First-principles data

PBE+D3(BJ) predicts that an atomically thin sheet of Bi3Se4 (#166) (1L nanosheet) has a cleavage energy Ecl of 0.40 J m-2.
Stillinger-Weber (force field) predicts that zinc-blende ZnTe has an average volume per atom of 28.4 Å³ per atom. As measured, ZnTe (F-43m) has a volume of 28.08 Å³/atom (diffraction).
DFT (LDA) gives a (0001)-oriented surface of Ag3Au (#194) (4.7 Å thick film) (remark: doubtful) a near-Fermi-level density of states (DOS, window half-width ≈ 0.2 eV) of 0.271 states/eV per atom.
SevenNet-l3i5 (machine-learned potential) gives a neutral O vacancy (next to 1 Mg and 3 Zn) in Mg3CdZn2O6 (P3m1) (36-atom cell, from the pure elements) a formation energy of 4.68 eV.
DFT-r2SCAN predicts that the (010) surface of As2STe2 (Cm) (5.9 Å film) has an EA of 4.45 eV.
HSE06@PBE predicts that a (11-20)-oriented surface of AlGa2P2As (#156) (5.9 Å thick film) has a theoretical electronic band gap of 1.12 eV.
DFT-PBE predicts that a thin film exposing the (11-20) face of ordered Ga0.5Al0.5As (approximately 10 Å thick, {110} in cubic notation, with phosphorus replacing the outermost arsenic) has an EA of 4.42 eV.
DFT-r2SCAN predicts that ZnNa6S4 (#186) has a ρ_calc of 2.363 g/cm³, a mean nearest-neighbour distance of 2.577 Å, an a-axis length of 8.866 Å, a cell parameter along the c axis of 6.846 Å and an avg. NN distance (S) of 2.357 Å.
HSE06@PBE predicts that the (10-10) surface of wurtzite InP (P63mc) (10.7 Å film) has a theoretical lowest direct bandgap of 1.806 eV. Experimentally, InP (P63mc) has a band gap of 1.42 eV (nanostructure, 300 K, photoluminescence).
DFT-PBEsol predicts that a neutral Li vacancy in Li2PtOsO6 (R-3) (40-atom cell, from the pure elements) (remark: doubtful: it includes the strain energy of another functional's geometry) has a formation energy of 3.46 eV.
DFT-PBE predicts that a (0001)-oriented surface of Nb3Te4 (#176) (3.7 Å thick film) has a γ_surf of 0.43 J m-2.
DFT-PBEsol gives ordered InP0.6As0.4 (#160) (remark: without LO-TO splitting) an ω_max(Γ) of 321 cm-1.
DFT-PBEsol predicts that a (11-20)-oriented surface of 3R-CaSi2 (#166) (3.8 Å thick film) has an E_vac − EF of 3.08 eV.
DFT-r2SCAN gives a thin film exposing the (100) face of ordered Hf0.5Ti0.5Ge0.5Si1.5 (around 9 Å in thickness, indices relative to the ordered structure's axes, outermost Ge exchanged for Pd) an E_vac − EF of 4.11 eV.
DFT-PBEsol gives N substituting for O in Ba2ZnMoO6 (Fm-3m) (1 in 24) a substitution energy of 4.70 eV.
DFT-PBE gives a (100)-oriented surface of Bi2MnCa (#129) (4.5 Å thick film) (remark: not the ground state; doubtful: it includes the strain energy of another functional's geometry) a γ_surf of 0.49 J m-2.
DFT-HSE06 gives a (100)-oriented surface of ordered Zr0.5Ti0.5O2 (#4) (9.9 Å thick film) an EA of 4.20 eV.
DFT-PBE predicts that a (11-20)-oriented surface of ordered Ga0.5Al0.5Sb (#156) (6.6 Å thick film) has an ionization potential of 4.98 eV.
PET-MAD-S 1.6 (machine-learned potential) gives a (11-20)-oriented surface of ordered Sc0.5Al0.5N (#156) (5.0 Å thick film) a γ_surf of 1.76 J m-2.
DFT (LDA) predicts that neutral antisite Ta on the W sublattice (Ta_W) in W2TaN3 (#187) (24 atoms per supercell) has a near-Fermi-level density of states (DOS, window half-width ≈ 0.4 eV) of 0.418 states/eV per atom.
PET-OMat-S (machine-learned potential) gives a (10-10)-oriented surface of NiAs-type CuSn (7.3 Å thick film) a γ_surf of 0.69 J m-2.
rVV10 predicts that a neutral Fe monovacancy (V_Fe) in FeBr3 (#148) (biaxially strained by -2.4% in the (0001) plane, cell of 32 atoms) (remark: doubtful) has a cell spin magnetic moment of 2 Bohr magnetons and a maximum spin magnetic moment on a single atom of 2.561 Bohr magnetons.
PET-OMat-S (machine-learned potential) gives a neutral C monovacancy (V_C) (site 5 of 6) in TiSi5C6 (#156) (48 atoms per supercell, pure elements as reference) a formation energy of 3.03 eV.
DFT-PBEsol predicts that a Nb dopant on a Ti site (Nb_Ti) (site 5 of 5) in Ti7TaSi8 (#47) (1/14 substitution) has a substitution energy of 0.40 eV.